Simulation summary

ThSe2Cl2 (space group C2/m), -1.5% biaxial strain in the (001) plane by MACE-MPA-0+D3(BJ) (machine-learned potential) -> strain-induced change in total energy 3.022 meV per atom, half-trace of the in-plane stress tensor (compression negative) -1.137 GPa
hexagonal Fe3Sn, -0.5% uniaxial strain along [1-100] by PET-OMat-S (machine-learned potential) -> mean atomic volume 13.9 Å^3/atom; vs expt.: unstrained Fe3Sn (P63/mmc): volume = 13.98 Å³/atom (diffraction)
Ga2NP (space group P4/mmm, No. 123) by rev-vdW-DF2 -> density of states within about 0.2 eV of the Fermi energy 0.447 states/eV per atom, Fermi-surface average of vF 5.295 10⁵ m/s
I5LiSn2 (space group C2, No. 5) by GLLB-SC -> calculated direct gap Eg,dir 2.252 eV
NbO6SbSr (space group P312, No. 149) by WC -> mean atomic volume 14.4 Å^3/atom
F6SiSr (space group R-3, No. 148) by r2SCAN+D3(BJ)-ATM (remark: without LO-TO splitting) -> top zone-centre optical mode 727 cm^-1
AlLa2Te (space group P4/mmm, No. 123) by DFT (LDA) -> density of states within about 0.2 eV of the Fermi energy 0.777 states/eV per atom, Fermi-surface average of vF 3.164 10⁵ m/s
Cl6IrNaRb2 (space group I4/m, No. 87) by DFT-PBEsol (remark: doubtful) -> electron effective mass m* 0.74 m₀
Al2As4BGa (space group P3m1, No. 156) by DFT-PBEsol (remark: doubtful: the gap is so narrow that the bands may be inverted) -> direction-averaged hole mass mh (harmonic mean) 0.164 m₀
Cu2MnPt (space group I4/mmm, No. 139), +4.5% uniaxial strain along [110], other dimensions held by DFT-PBEsol -> softest optical mode frequency at q = 0 (negative if unstable) 141.2 cm^-1
Fe3HfRu3Si3Zr2 (space group Imm2, No. 44) by TM -> E_form -0.66 eV/atom
Cu2PdTi3 (space group P4/mmm, No. 123) by DFT-PBEsol -> density of states within about 0.2 eV of the Fermi energy 1.280 states/eV per atom, ħω_p (directional average) 5.381 eV, intraband plasma frequency ωp (E ∥ ab) 5.756 eV, intraband plasma energy for polarisation parallel to the c axis 4.538 eV, (ρλ)_avg over directions 6.102 10⁻¹⁶ Ω m², in-plane ρ0 × λ (⊥ c) 5.379 10⁻¹⁶ Ω m²
Hf2N4TiVZr4 (space group Imm2, No. 44) by DFT-r2SCAN -> mean nearest-neighbour (NN) distance of vanadium for a coordination number of 3 2.053 Å
BCNbTaW2 (space group P1, No. 1) by PET-OMat-S (machine-learned potential) -> E_form -0.32 eV/atom
Mg4RbSr (space group F-43m, No. 216) by DFT-PBEsol -> mean atomic volume 32.6 Å^3/atom
orthorhombic B2Os by DFT-PBEsol -> electron-phonon resistivity at 300 K 25.0 uOhm cm; vs expt.: resistivity = 36 μΩ cm (orthorhombic, ceramic, 300 K, four-probe ac resistivity)